Simulation summary

In the lab, Cu1 S2 Tl1 (I-42d) shows a formation enthalpy of -98.61 kJ/mol (298 K, EMF with liquid electrolyte). r2SCAN meta-GGA gives Cu1 S2 Tl1 (space group P-4m2) a formation enthalpy of -0.3 eV/atom.
r2SCAN meta-GGA gives H6 Ni1 Sr1 (space group R-3m) a formation enthalpy of -0.3 eV/atom.
r2SCAN+D3(BJ) predicts that Ag1 C1 N1 O1 (space group P-1) has a formation enthalpy of 0.4 eV/atom.
HSE06 hybrid DFT predicts that Cr1 Cu2 Pt9 (space group P4/mmm) (remark: doubtful: it includes the strain energy of another functional's geometry) has a formation enthalpy of -0.2 eV/atom.
PET-OMat-S (machine-learned potential) gives Al4 Co1 Ir1 Ni2 (space group I4mm) a formation enthalpy of -0.7 eV/atom.
BEEF-vdW predicts that Cs2 F2 I4 Sn1 (space group I4/mmm) has a formation enthalpy of -1.7 eV/atom.
AM05 gives Co6 Sc4 Ta1 Zr1 (space group I4/mmm) (remark: doubtful: it includes the strain energy of another functional's geometry) a formation enthalpy of -0.3 eV/atom.
DFT (PBEsol) predicts that ordered Ta1.5Nb0.5Mo (space group I4/mmm) (I4/mmm site ordering, fraction of unlike pairs = 67%) has a formation enthalpy of -0.1 eV/atom.